Simulation summary

Ga4Ca2Sr [Immm], under biaxial strain of +2.4% in the (001) plane | DFT (r2SCAN) | V/N: 26.9 Å^3/atom
RhBiS [P213] | DFT-PBEsol | max. Γ phonon freq. (computed cell): 311.3 cm^-1
IrNaRbCsCl6 [F-43m] | MACE-MPA-0+D3(BJ) (machine-learned potential) | heat of formation: -1.58 eV per atom
FeMnB2 [Amm2], under biaxial strain of +1.5% in the (001) plane | DFT (r2SCAN) | d_max from Fe to its first coordination shell: 2.206 Å | ε_zz (z normal to the (001) plane): -0.630 %
Rb2CsBr3 [P-3m1] | DFT (LDA) (remark: doubtful: it includes the strain energy of another functional's geometry) | heat of formation: -1.97 eV per atom
Al5NP4 [I-4] | DFT-PBEsol | C13: 79.78 GPa | C33: 147.0 GPa | C44: 70.89 GPa | Poisson's ratio (Voigt–Reuss–Hill average): 0.279 | Vickers hardness (empirical model): 7.962 GPa | polycrystalline longitudinal sound velocity: 8.241 km/s
CdTe, under biaxial strain of -1% in the (110) plane | PET-OMAD-S+D3(BJ) (machine-learned potential) | E_strain: 1.318 meV per atom | half-trace of the in-plane stress tensor (compression negative): -0.649 GPa
Mo3Ti3Ge2Si [P-62m] | SevenNet-0 (machine-learned potential) | lowest zone-center optical phonon frequency (negative if imaginary): 102.5 cm^-1
rock-salt PbTe, uniaxially strained by +1.2% along [111] | hybrid DFT (HSE06) (remark: without LO-TO splitting) | ω_max(Γ): 22 cm^-1 [observed: unstrained PbTe (rock salt, Fm-3m): highest zone-centre phonon = 18 cm⁻¹ (5 K, optical spectroscopy)]
InAgLiCl3 [Imm2] | MACE-MPA-0 (machine-learned potential) (remark: doubtful: the cell and its end members may not have kept one structure) | alloy formation enthalpy from the Immm parent compounds Li2InCl3 and Ag2InCl3: 4.735 meV per atom
Tl2CaGeSe4 [I-42m] | DFT-PBEsol | heat of formation: -0.72 eV per atom
Sn2Ge3Se2S3 [Cm] | DFT-PBEsol | V/N: 22.4 Å^3/atom
antifluorite Na2S [Fm-3m] | DFT (r2SCAN) | V/N: 23.0 Å^3/atom [observed: volume = 23.39 Å³/atom (diffraction)]
AlCo2Si2 [P-3m1], under biaxial strain of +1% in the (0001) plane | PBEsol+DMFT | max. long-lived d moment (PM state): 0.038 μB | maximum instantaneous local moment of a d shell: 1.290 μB | m*/m_band: 1.190
Ba2AlTaO6 [Pmmm], on the lattice of Pb2AlTaO6 | hybrid DFT (HSE06) | computed energy band gap: 2.27 eV
Bi2As2STe5 [R3m] | hybrid DFT (HSE06) | computed minimum direct energy gap: 0.723 eV
Be4TeO3 [P-43m] | DFT (r2SCAN) (remark: doubtful: the cell and its end members may not have kept one structure) | alloy formation enthalpy from the F-43m parent compounds BeTe and BeO: 801.0 meV per atom
ZnSbAs2 [Cm], on the lattice of SnSbAs2 | HISS (remark: doubtful: a control may not isolate what it is meant to, or may not be quite as described) | DOS near E_F (about ±0.2 eV): 0.300 states/eV per atom | Fermi velocity averaged over the Fermi surface: 7.068 10⁵ m/s
Ti2GeSi3 [C2] | DFT-PBEsol | computed energy band gap: 0.00 eV
full-Heusler SnCo2Hf | RPA@PBEsol (remark: doubtful: it includes the strain energy of another functional's geometry) | heat of formation: -0.39 eV per atom
FeIrNi [I4mm] | BLYP | DOS near E_F (about ±0.2 eV): 1.189 states/eV per atom | Fermi velocity averaged over the Fermi surface: 3.318 10⁵ m/s | spin polarisation of the electronic states near the Fermi level: 8.41 % | largest atomic spin magnetic moment: 2.320 μB
Hf4InGaC2 [P-6m2] | hybrid DFT (HSE06) | heat of formation: -0.84 eV per atom
LuSr2AsO6 [Fm-3m] | BLYP | computed energy band gap: 2.91 eV
ZrTlLiF6 [P312], +3% biaxial strain in (0001), no Poisson relaxation | PBEsol0 | computed energy band gap: 7.65 eV